Computed values

With LAK, we obtain for Hf2MoN3 in P-3m1 a density of states within about 0.2 eV of the Fermi level of 0.441 states/eV per atom.

With GGA-PBE, we obtain for NbTiO₄ in #119 (+3.38% [100]/[001] shear strain) a density of states within about 0.2 eV of the Fermi level of 0.558 states/eV per atom, a spin polarisation near the Fermi level of 60.22 %, a largest spin moment on one atom of 0.418 μB, an energy relative to the unstrained cell of 1.009 meV/atom and a shear stress of 0.911 GPa.

Calculations on ordered AlAs₀.₅P₀.₅ in #160 with GFN1-xTB (tight binding) yield an energy relative to the P3m1 order with 17% unlike pairs of -11.42 meV/atom.

Calculations on wurtzite InN in P63mc with HSE03 yield a computed band gap of 0.39 eV. When InN (P63mc) is measured, the band gap is 0.7 eV (300 K, direct).

With SevenNet-0 (machine-learned potential), we obtain for KGeI₂Br in #123 a bulk modulus of 19 GPa.

With DFT-LDA, we obtain for ordered K₀.₅Na₁.₅Ga₃ in #107 a volume of 22.9 Å³/atom.

With PET-OMAD-S (machine-learned potential), we obtain for MoZrN2 in P-6m2 (remark: without LO-TO splitting) a highest zone-center phonon frequency of 590 cm-1.

Calculations on rhombohedral GeTe with GGA-PBEsol yield a lattice constant a of 4.163 Å, a lattice constant c of 10.47 Å, a density of 6.350 g/cm³, a mean distance to the nearest neighbour of 2.833 Å, a shortest distance from Ge to its first shell of neighbours of 2.833 Å and a longest distance from Ge to its first shell of neighbours of 3.120 Å. Experimentally, it has a = 4.165, c = 10.67 Å (rhombohedral distorted rocksalt, 309 K, hexagonal setting, neutron powder diffraction) and a density of 6.29 g/cm³ (rhombohedral, low-temperature, x-ray density).